rhombohedral HgCdSeTe (R3m, rhombohedral) by PBE0 → computed electronic band gap 0.89 eV
zincblende aluminum nitride by WC → computed electronic band gap 3.22 eV [measured: band gap 5.34 eV (zincblende)]
NbSe2 (niobium diselenide), sheet by HSE06 → computed electronic band gap 0.00 eV
trigonal AgIn (P3m1, trigonal), +1.6% uniaxial strain along [0001] by PBEsol → computed electronic band gap 0.00 eV
trigonal WMo2VS8 (P3m1, trigonal), +3% biaxial strain in the (0001) plane, other dimensions held by PBE+D3(BJ) → computed electronic band gap 0.00 eV
tetragonal PtNi3Si4 (P4/mmm, tetragonal) by r²SCAN → computed electronic band gap 0.00 eV
CuPt-ordered Ga2PAs (R3m, rhombohedral), -1.5% uniaxial strain along [0001] by HSE06@PBE → computed electronic band gap 1.52 eV [measured: unstrained Ga2PAs (alloy, F-43m): band gap 2.0 eV (300 K)]
monoclinic Ge6SeTe5 (Cm, monoclinic), +2% biaxial strain in the (001) plane, other dimensions held by SCAN → computed electronic band gap 0.52 eV
SrTiO3 (P4mm) by HSE06+D3(BJ) → computed electronic band gap 3.35 eV [measured: SrTiO3 (cubic perovskite, Pm-3m): band gap 3.25 eV]
trigonal SnSi7C8 (P3m1, trigonal), -2.4% biaxial strain in the (0001) plane by r²SCAN → computed electronic band gap 0.83 eV
monoclinic WMo4As3P2 (Cm, monoclinic), +2% biaxial strain in the (010) plane by PBE → computed electronic band gap 0.00 eV
Ga3Al5N8 (P3m1), P3m1 order with 12% unlike pairs by PBE → computed electronic band gap 2.81 eV
hexagonal Mn2InSb (P-6m2, hexagonal) by PBEsol → computed electronic band gap 0.00 eV
HfSn2STe4Se, sheet by PBE → computed electronic band gap 0.00 eV
orthorhombic Pb2SSe (Pmm2, orthorhombic), +1% uniaxial strain along [010], other dimensions held by LDA → computed electronic band gap 0.37 eV [measured: unstrained PbS0.5Se0.5 (alloy, Fm-3m): band gap 0.33 eV (300 K)]
rutile-type calcium bromide, at 2 GPa by r²SCAN → computed electronic band gap 4.99 eV
BiSbSe3, sheet by PBEsol → computed electronic band gap 0.58 eV
tetragonal Na2Ba2H3F3 (P-4m2, tetragonal), at 6 GPa by mBJ → computed electronic band gap 5.31 eV
trigonal WReSSe3 (P3m1, trigonal), at 4 GPa by r²SCAN+rVV10 → computed electronic band gap 0.00 eV
Sn9C (Cm) by PBEsol → computed electronic band gap 0.00 eV
orthorhombic SnGeSeTe (Pmc2_1, orthorhombic), -1% biaxial strain in the (100) plane by HSE03 → computed electronic band gap 0.64 eV
SiGe (P-3m1) by B3LYP → computed electronic band gap 1.78 eV [measured: Si0.5Ge0.5 (alloy, amorphous): optical gap 1.43 eV (film, hydrogenated a-Si,Ge:H, about 50 at.% Ge, magnetron sputtered, Tauc plot)]
tetragonal HfZrSi2O8 (I-4m2, tetragonal), +3% uniaxial strain along [001] by AM05 → computed electronic band gap 4.40 eV
Zn4SSeTe2 (P-42m) by PBEsol → computed electronic band gap 0.90 eV